| formula | symmetry | case | measured | theory | remark | result |
|---|---|---|---|---|---|---|
| orthorhombic vanadium selenide V2Se5 | Pmmn, No. 59 | - | - | HSE06+D3 | - | volume 29.4 Å³/atom |
| Ba2SnTiO6 | Fm-3m | P substituting for O, 4.17% P | - | r²SCAN | - | net spin moment of the cell 1 μB; largest spin moment on one atom 0.350 μB |
| rhombohedral CaGe2P2 | R-3m, No. 166 | neutral argon interstitial defect, 35-atom cell, from the pure elements | - | r2SCAN+rVV10 | - | defect formation energy 5.69 eV |
| Sc4NS | C2/m | (010) surface, 6.7 Å film | - | LDA | - | density of states within about 0.2 eV of the Fermi level 1.042 states/eV per atom |
| monoclinic copper zinc germanide Cu6Zn5Ge | P2/m, No. 10 | - | - | PET-OMat-S (machine-learned potential) | - | volume 13.2 Å³/atom |
| hexagonal barium silver silicide BaAgSi | P6_3/mmc, No. 194 | - | - | r2SCAN+SOC | - | density of states within about 0.2 eV of the Fermi level 0.762 states/eV per atom |
| InO | I4/mmm | - | - | BLYP | - | volume 20.2 Å³/atom |
| hexagonal scandium nickel aluminum silicide Sc3NiAl3Si2 | P-62m, No. 189 | - | - | LDA | - | density of states within about 0.2 eV of the Fermi level 0.455 states/eV per atom |
| monoclinic Cs2OsO2F4 | C2/m, No. 12 | - | - | GGA-PBEsol | doubtful | mean electron mass 3.77 m_e |
| La4GaSn3 | Pmm2 | Pb substituting for Sn (site 2 of 3), 1 in 12 | - | WC | - | density of states within about 0.4 eV of the Fermi level 0.857 states/eV per atom |
| MgBiO3 | R-3 | (11-20) surface, 11.1 Å film | - | MACE-MPA-0 (machine-learned potential) | - | surface energy 0.75 J/m2 |
| monoclinic Sn2OF5 | C2/m, No. 12 | phosphorus substituting for oxygen, 1 in 4 | - | r²SCAN | - | net spin moment of the cell 1 μB; largest spin moment on one atom 0.550 μB |
| monoclinic intermetallic Ru2CuCo2 | Cm, No. 8 | - | - | GAM | - | net moment 0.82 μB/atom |
| Sr2LuBiO6 | P21/c | (010) surface, 8.9 Å film | - | r²SCAN | - | electron affinity 4.64 eV |
| EuPt2 | Fd-3m | - | ordered moment 7 μB (single crystal, for Eu, magnetization) | GGA-PBEsol | - | density of states within about 0.4 eV of the Fermi level 2.706 states/eV per atom; spin polarisation near the Fermi level 78.91 %; largest spin moment on one atom 6.761 μB |
| monoclinic Cu2GeO3 | Cc, No. 9 | - | - | vdW-DF2 | doubtful: it includes the strain energy of another functional's geometry | energy of formation -1.05 eV/atom |
| monoclinic BaSr3Ag4As2Sb2 | Cm, No. 8 | - | - | MACE-MPA-0 (machine-learned potential) | - | bulk modulus 42 GPa |
| Ti8Zn | I4/mmm | (110) surface, 12.2 Å film | - | r²SCAN | - | mean distance to the nearest neighbour 2.777 Å; distance between the film's outermost nuclei 10.10 Å; shortest distance between two atoms 2.732 Å |
| intermetallic TiPd | - | thin (010)-oriented layer, about 11 Å thick (on the ordered crystal's own axes), with Pt for the outermost Pd | - | HISS | - | calculated band gap 0.00 eV |
| orthorhombic Ga3PAs2(110) surface | C222_1, No. 20 | 5.3 Å film | - | HISS+SOC | doubtful: the cells may differ in a second way, such as a distortion that only some of them made, so their differences needn't come from the stated change | calculated band gap 2.01 eV |
| AuAgSb | F-43m | (110) surface, 4.5 Å film | - | optB86b-vdW | - | density of states within about 0.2 eV of the Fermi level 0.538 states/eV per atom |
| tetragonal Ru3GeSi2(110) surface | P4/mmm, No. 123 | 4.2 Å film | - | r²SCAN | - | work function 4.70 eV |
| Zn2Si2PAs3 | C2 | Ga substituting for Si, 1 in 12 | - | HSE06 | - | calculated widest gap near the Fermi level 1.725 eV; calculated gap between filled and empty levels 0.000 eV |
| orthorhombic aluminum vanadium oxide AlVO4(110) surface | Cmcm, No. 63 | 9.1 Å film | - | GGA-PBEsol | - | surface energy 1.41 J/m2 |
| tetragonal intermetallic YbCu2 | I4_1/amd, No. 141 | - | YbCu2 (Imma): volume 18.22 Å³/atom (diffraction) | GGA-PBEsol | - | volume 15.5 Å³/atom |
| CuAlTe2 | I-42d | Ge substituting for Te, 6.25% Ge | - | r²SCAN | - | lattice constant a 6.007 Å; lattice constant c 12.00 Å; mean distance from the doped site to its 4 nearest neighbours 2.443 Å; change in volume per atom -1.201 % |
| monoclinic intermetallic Cu8LiZn5 | C2/m, No. 12 | - | - | WC | doubtful: it includes the strain energy of another functional's geometry | energy of mixing from Cu4Zn3 and Cu4Li3 in the Immm structure -17.41 meV/atom |
| monoclinic potassium aluminum titanium oxide KAlTi2O6 | C2/c, No. 15 | - | - | MACE-MPA-0 (machine-learned potential) | - | energy of formation -3.03 eV/atom |
| rutile TiO2(110) surface | P4_2/mnm, No. 136 | 13.0 Å film | ionisation energy 7.67 eV (single crystal, (110) face, UPS work function plus XPS valence-band edge) | GGA-PBEsol | - | ionization energy 7.41 eV |
| AlGaPSb | Pm | - | - | PET-OMAD-S (machine-learned potential) | - | shear modulus (Hill average) 32.67 GPa; Young's modulus (Hill average) 83.42 GPa; highest zone-centre vibration of the computed cell 409.8 cm⁻¹; energy of mixing from Ga2PSb and Al2PSb in the Pmn21 structure 3.680 meV/atom; Poisson's ratio (Hill average) 0.277; Vickers hardness (empirical estimate) 4.933 GPa |
| monoclinic manganese titanium vanadium sulfide MnTiVS4 | Cm, No. 8 | - | - | PET-OMat-S (machine-learned potential) | - | volume 15.7 Å³/atom |
| cubic Au | Fm-3m, No. 225 | substitutional calcium, 3.7% Ca | - | r²SCAN | - | density of states within about 0.4 eV of the Fermi level 0.301 states/eV per atom |